DFT results

* Y4Ni3Ge [Pmm2]: r2SCAN meta-GGA density 5.99 g/cm³, energy above competing phases 39 meV/atom, cohesive energy 4.82 eV/atom, states at Fermi level 0.72 per eV per atom
* TbFe6Ga6 [Immm]: r²SCAN+DMFT at 600 K with a fixed double counting, paramagnetic, with an assumed rate for phonons resistivity at 600 K by DMFT 145 μΩ cm, paramagnet's Seebeck coefficient at 600 K by DMFT -6 μV/K
* InSCl [Pmmn]: r²SCAN+rVV10 energy of formation -1.07 eV/atom
* Na3Pd4Ge4 [I-43m]: r2SCAN meta-GGA net moment 0.00 μB/atom
* SrCaSn [Pnma]: r2SCAN meta-GGA electron-phonon coupling λ with 0.05 electrons per atom in r2SCAN 0.14, logarithmic mean energy of the phonons that couple with 0.05 electrons per atom in r2SCAN 10.5 meV, superconducting temperature by anisotropic theory with 0.05 electrons per atom in r2SCAN 0.0 K, superconducting temperature with 0.05 electrons per atom in r2SCAN 0.0 K
* Sr2ZnAl7 [P4mm]: r2SCAN meta-GGA shear modulus 42 GPa, Young's modulus 103 GPa
* ZnInAsTe [R3m]: r2SCAN meta-GGA volume 28.6 Å³/atom
* PrZnSbO [P4/nmm]: HSE06 hybrid DFT (remark: 4f levels left out) calculated band gap 0.78 eV
* K2Pb2O3 [I2_13]: r²SCAN+rVV10 volume 20.8 Å³/atom; vs experiment: volume 21.31 Å³/atom (diffraction)
* Ta6Nb5Rh [Immm]: r²SCAN, for the best-conducting or the mean polarisation (remark: above a zero of ε1 at 3.90 eV that is too damped to count) energy of the lowest plasmon for the best-conducting or the mean polarisation 14.17 eV
* AlVTe2O8 [P21/c]: r²SCAN+U+rVV10 bulk modulus 55 GPa
* ZrNb2O7 [Pa-3]: HSE06 hybrid DFT calculated least direct gap 5.20 eV, density 3.29 g/cm³, energy above competing phases 39 meV/atom
* Sr3GaN3 [P6_3/m], temperature: 900, bands: hse06, carriers: holes, doping: 19: strained cells' levels (r²SCAN, without spin-orbit coupling) holes' deformation potential 1.7 eV
* Li2EuSiSe4 [I-42m]: r2SCAN meta-GGA free path beyond which half of the heat is carried at 300 K by the Boltzmann equation in r2SCAN 17.7 nm, share of the heat-carrying phonons' scattering that is by four-phonon collisions at 300 K by the Boltzmann equation in r2SCAN 9.5 %
* CuAl3As2Se2 [P-4m2], gap: HSE06, wavelength: 1550, thickness: 500: r²SCAN with independent particles and HSE06's gap, at long wavelengths long-wave refractive index by independent particles 2.66, long-wave birefringence by independent particles 0.039
* SrSiO3 [P-1]: PBE0 (remark: without LO-TO splitting) top optical phonon 1040 cm-1
* PbSnTe2 [P4/mmm]: r²SCAN+rVV10 bulk modulus 46 GPa
* HfGe2O6 [C2/c]: HSE06 hybrid DFT calculated band gap 5.97 eV
* Ti5CuSb3 [P6_3/mcm]: r2SCAN meta-GGA net moment 0.00 μB/atom
* HfNi12Zn3 [Im-3m]: r²SCAN, for the best-conducting or the mean polarisation (remark: above a zero of ε1 at 0.48 eV that is too damped to count) energy of the lowest plasmon for the best-conducting or the mean polarisation 11.17 eV
* Nb5Ge3B [P6_3/mcm]: r²SCAN, at 300 K with vibrations volume at 300 K with vibrations by r2SCAN 15.49 Å³ per atom
* Sn3O4 [P42/mbc]: r2SCAN meta-GGA (remark: with spin-orbit coupling) energy above competing phases 42 meV/atom
* Cu4Mg2V6O21 [P1]: r²SCAN+U energy of formation -2.09 eV/atom
* (111)-oriented K2AlF5 surface [P4/mmm]: r²SCAN+rVV10 surface energy 0.45 J/m2